First-principles data

Q: What does HSE03 give for B1 Cu2 Ga1 Se4(100) surface in I-4 (10.8 Å slab)?
A: The VBM depth below vacuum is 5.7 eV.

Task: estimate the r²SCAN result for NaCl-type tin selenide.
Answer: volume per atom 27 Å³ per atom
As measured, it has a volume of 27.27 Å³/atom (diffraction).

Q: What does r²SCAN+rVV10 give for Pd1 Se1 Te1(11-20) surface in P3m1 (7.9 Å slab) (remark: doubtful: it includes the strain energy of another functional's geometry)?
A: The surface energy per unit area is 0.9 J m⁻².

Q: What does HSE06@PBE give for wurtzite AlN in P63mc?
A: The calculated energy band gap is 5.5 eV.
Measurements on AlN (P63mc) find a band gap of 6.2 eV (wurtzite, 300 K, direct).

Task: estimate the PBE0 result for a 2D sheet of S1 Se1 Sn1 in P2/m (1-layer-thick film).
Answer: VBM depth below vacuum 7.0 eV

Task: estimate the r²SCAN result for Ge1 Hf2 O8 Si1 in C2.
Answer: lattice parameter a 6.760 Å, unit cell dimension b 10.45 Å and c 4.780 Å

Task: estimate the r²SCAN+D3(BJ) result for Nb2 O3 Pd1 S3 in Cm.
Answer: density of states within about 0.4 eV of the Fermi energy 0.111 states/eV per atom

Q: What does r²SCAN give for the (11-20) surface of Ga2AlAs2Sb in P3m1 (10.3 Å film)?
A: The mean NN distance is 2.473 Å, the height difference between the highest and lowest nuclei in the film is 9.214 Å and the minimum nearest-neighbour distance is 2.414 Å.